Computed values

PBEsol+DMFT at 1200 K gives CrY3O6 (space group R3) (double counting: following, kelvin: 1200) a magnetic ions' share of the states at the poorer edge of the gap by DMFT, taken as 0 if there is no gap or a wide band sets it of 77 %.
r2SCAN gives Au2GdLiP2 (space group P-3m1) a bulk modulus of 68 GPa.
r²SCAN+rVV10 gives Na2CsBP2 (space group I4/mmm) a calculated band gap of 2.31 eV.
r2SCAN predicts that SnCs4Cl6 (space group R-3c) has a volume of 38.1 Å³ per atom.
r2SCAN predicts that MgCu2O4 (space group Imma) has a density of 5.13 g/cm³, an energy above competing phases of 116 meV/atom, a cohesive energy of 4.16 eV/atom and a states at Fermi level of 0.25 per eV per atom.
r²SCAN+rVV10 predicts that BiTa7O19 (space group P-6c2) has a density of 8.84 g/cm³, an energy above competing phases of -9 meV/atom and a cohesive energy of 7.26 eV/atom.
r2SCAN predicts that SnSm2S5 (space group Pbam) has a density of 5.56 g/cm³ and an energy above competing phases of -8 meV/atom.
r2SCAN predicts that Cu4KTe4 (space group Pmma) has a density of 5.27 g/cm³, an energy above competing phases of 12 meV/atom, a cohesive energy of 3.14 eV/atom and a states at Fermi level of 0.45 per eV per atom.
r2SCAN predicts that ReRu2B3 (space group I41md) has a density of 11.36 g/cm³, an energy above competing phases of 47 meV/atom, a cohesive energy of 6.77 eV/atom and a states at Fermi level of 0.31 per eV per atom.
vdW-DF3-opt2 predicts that IrBi3S3 (space group R3) has a formation energy of -0.22 eV per atom.
PBE predicts that sodium aluminium hydride (space group Cmcm) has a calculated band gap of 4.42 eV.
r2SCAN predicts that Mo2GdBaN5 (space group P4/mmm) has a volume of 13.4 Å³ per atom.
r²SCAN0 gives cubic perovskite CsCaBr3 (space group Pm-3m) a calculated band gap of 6.74 eV.
the Bethe-Salpeter equation (on r²SCAN's bands) gives LiNa2PS4 (space group P-42m) a binding energy of the lowest singlet exciton by the Bethe-Salpeter equation of 2.270 eV, a height of the first bright exciton above the lowest singlet of 1056 meV, a separation of the lowest singlet from the first that isn't dark of 1054 meV, a total oscillator strength of the first bright exciton of 0.28 per nm³, a best-polarised oscillator strength of the first bright exciton of 0.4 per nm³ and a height of the lowest singlet exciton above the lowest triplet of 426.2 meV.
PBE gives VRhCl6 (space group Fdd2) a calculated band gap of 0.24 eV.
r2SCAN gives Al2CuNi3 (space group P-3m1) a formation energy of -0.47 eV per atom.
r2SCAN predicts that sodium metaantimonate (space group Fddd) has a volume of 13.1 Å³ per atom. Experimentally, NaSbO3 (R-3) has a volume of 12.92 Å³/atom (diffraction).
r2SCAN predicts that ZnPt2Ca2 (space group Immm) has a density of 8.53 g/cm³, a cohesive energy of 4.35 eV/atom and a states at Fermi level of 0.40 per eV per atom.
PBE predicts that Ga2ZnCo (space group P4_2nm) has a formation energy of -0.20 eV per atom.
r²SCAN0 predicts that LiBePO4 (space group R3) has a calculated band gap of 9.52 eV.
HSE06 gives TiScLiO4 (space group Imma) a calculated least direct gap of 4.16 eV.
an optimally tuned hybrid (PBE-based, with a spin-orbit correction) gives SnPb2F6 (space group Cm) a calculated excess of the least direct gap over the band gap, by the optimally tuned hybrid of 0.09 eV.
an optimally tuned hybrid (PBE-based) gives BaHPO4·H2O (space group P1) a tuned share of exact exchange at short range of 34.2 % and a spread of the Wannier function that it's tuned on of 1.09 Å².
HSE06 predicts that RbSbS2 (space group C2/c) has a calculated least direct gap of 2.57 eV.